DFT results

When CuAl5 in P2/m is calculated with PET-MAD-S 1.6 (machine-learned potential), the heat of formation is 0.0 eV per atom. We ran PBEsol+D3(BJ) on ordered CdS0.5Se0.5 in #156 (remark: doubtful: it includes the strain energy of another functional's geometry) and found that its heat of formation is -0.5 eV per atom. Experiment gives NiSi (Pnma) a formation enthalpy of -20.6 kcal/mol (298 K). We ran PBE on NiSi in Pmmn (remark: doubtful: it includes the strain energy of another functional's geometry) and found that its heat of formation is -0.4 eV per atom. When Al4BSb3As2 in #8 is calculated with PBEsol, the heat of formation is -0.1 eV per atom. We ran PET-OMat-S (machine-learned potential) on ordered IrPdGe0.75Si1.25 in #6 and found that its heat of formation is -0.6 eV per atom. When ordered PdGe0.5Si0.5 in #31 is calculated with PBEsol, the heat of formation is -0.6 eV per atom. When platinum palladium silicide (PtPdSi) in #119 is calculated with vdW-DF-cx (remark: doubtful: it includes the strain energy of another functional's geometry), the heat of formation is -0.6 eV per atom. We ran PBE on Ba2ZrTiO6 in Fm-3m and found that its heat of formation is -3.2 eV per atom. We ran rev-vdW-DF2 on ScSnGeSbSe5 in #156 and found that its heat of formation is -0.7 eV per atom. We ran LDA on hafnium selenide (HfSe) in #187 (remark: doubtful: it includes the strain energy of another functional's geometry) and found that its heat of formation is -1.3 eV per atom. We ran rev-vdW-DF2 on an ultrathin sheet of MoPI in #186 (1 monolayer) and found that its heat of formation is 0.1 eV per atom. When cesium chromium chloride (CsCrCl3) in #12 is calculated with vdW-DF (remark: not the ground state; doubtful: it includes the strain energy of another functional's geometry), the heat of formation is -1.8 eV per atom. Experimentally, KNbO3 (orthorhombic perovskite, Amm2) has a formation enthalpy of -1336 kJ/mol (powder, 298 K, oxide melt solution calorimetry with thermochemical cycle). We ran r2SCAN on potassium niobium oxide (KNbO3) in #221 and found that its heat of formation is -2.8 eV per atom. When Mg3Cd3Zn6Se8S4 in Cm is calculated with rVV10 (remark: doubtful: it includes the strain energy of another functional's geometry), the heat of formation is -0.8 eV per atom. We ran WC on Co3Ge2S2 in #166 and found that its heat of formation is -0.4 eV per atom. In experiments on SnO2 (tetragonal, P42/mnm), the formation enthalpy is -577.63 kJ/mol, or -1.9956 eV/atom (298 K). We ran PBE+D3 on cubic SnO2 in #205 and found that its heat of formation is -1.4 eV per atom. When calcium zinc copper oxide (CaZnCu4O6) in #25 is calculated with PBE, the heat of formation is -1.1 eV per atom. When GaSe (phase not stated) is measured, the formation enthalpy is -146.4 kJ/mol (298 K). When 4H-GaSe is calculated with r²SCAN+D3(BJ), the heat of formation is -0.7 eV per atom. When LuScSiGeO7 in #1 is calculated with vdW-DF (remark: doubtful: it includes the strain energy of another functional's geometry), the heat of formation is -2.9 eV per atom. When ordered In0.5Ga0.5S in #31 is calculated with PBEsol, the heat of formation is -0.6 eV per atom. We ran revPBE+D3(BJ) on aluminum indium arsenide (Al5InAs6) in #8 (remark: doubtful: it includes the strain energy of another functional's geometry) and found that its heat of formation is -0.3 eV per atom. Measurements on Ca3P2O8 (whitlockite, R3c) find a formation enthalpy of -986.2 kcal/mol, or -3.29 eV/atom (298 K). We ran r2SCAN on tuite (Ca3P2O8) and found that its heat of formation is -3.2 eV per atom. When tin germanide (SnGe5) in #44 is calculated with PET-OMAD-S (machine-learned potential), the heat of formation is 0.0 eV per atom. When an ultrathin sheet of AlB3N4 is calculated with PET-OMat-S (machine-learned potential), the heat of formation is -1.0 eV per atom.